{"compound": "Cs2ZnO2", "space_group": "P21/c, monoclinic", "method": "r2SCAN meta-GGA", "volume [Å³/atom]": 24.4}
{"compound": "NiRh2Te6", "space_group": "P-31m, trigonal", "method": "r2SCAN meta-GGA", "magnetic moment [μB/atom]": 0.00}
{"compound": "NbN-gated AlN/GaN under −1.5% strain with a 12 ML barrier and In incorporated in channel monolayer 3", "method": "LDA", "remark": "planes in order from the GaN", "least buckling of a nitride plane [Å]": 0.56}
{"compound": "Zr2Ga6H", "space_group": "Amm2, orthorhombic", "method": "r2SCAN meta-GGA", "calculated band gap [eV]": 0.00}
{"compound": "Ca3La8N9H2", "space_group": "C2/m", "method": "r²SCAN+rVV10", "volume [Å³/atom]": 17.8}
{"compound": "M'-type GdTaO4", "method": "PET-OMat, on slabs that it relaxed and DFT didn't", "mean surface energy of the equilibrium shape, from slabs that a learned potential alone relaxed [J/m²]": 0.78, "share of the equilibrium shape on its main form of face, from slabs that a learned potential alone relaxed [%]": 41, "flatness of the equilibrium shape, from slabs that a learned potential alone relaxed": 1.25, "elongation of the equilibrium shape, from slabs that a learned potential alone relaxed": 1.51, "sphericity of the equilibrium shape, from slabs that a learned potential alone relaxed": 0.87}
{"compound": "tetragonal YNbO4", "space_group": "I41/a", "method": "BEEF-vdW", "volume [Å³/atom]": 12.8, "experiment": "YNbO4 (C2/c): volume = 12.22 Å³/atom (diffraction)"}
{"compound": "Pm2SnI2", "space_group": "R-3m, rhombohedral", "method": "vdW-DF3-opt2", "exfoliation energy [meV/Å²]": 14.3}
{"compound": "KCu3Se2", "space_group": "R3m, rhombohedral", "method": "r2SCAN meta-GGA", "volume [Å³/atom]": 20.0}
{"compound": "B in Si(001) at −2.3% strain under Sb at Δμ = −0.7 eV", "method": "LDA", "clearing potential [eV]": -0.853, "mean surface stress [N/m]": -0.277, "distance to a phase boundary [eV]": 0.15, "segregation energy [eV]": 0.323}
{"compound": "DyPtAs", "space_group": "P63/mmc, hexagonal", "method": "r2SCAN meta-GGA", "remark": "4f moments left out", "magnetic moment [μB/atom]": 0.00}
{"compound": "monoclinic Cu2SiS3", "space_group": "Cc, monoclinic", "method": "r²SCAN+rVV10", "formation energy [eV/atom]": -0.56}
{"compound": "Na2ScBr4F", "space_group": "I4/m, tetragonal", "method": "r²SCAN+rVV10", "volume [Å³/atom]": 27.9}
{"compound": "CeNiGa2", "space_group": "Cmmm", "method": "BEEF-vdW", "volume [Å³/atom]": 19.6}
{"compound": "fourfold-coordinated Cl adjacent to Ti and Si in Y2O3 at Δμ(O) = −4.2 eV", "method": "r²SCAN (Freysoldt)", "optical depth of the first electron [eV]": 2.75, "binding energy [eV]": 0.400}
{"compound": "25 nm-grained silver with Σ5(310) coincidence site lattice boundaries and an addition of 0.17% tin", "method": "PBE with saddles", "activation energy of silver at the annealed coverage [eV]": 0.334, "solute left in the grains [at%]": 0.154, "segregation energy [eV]": -0.175}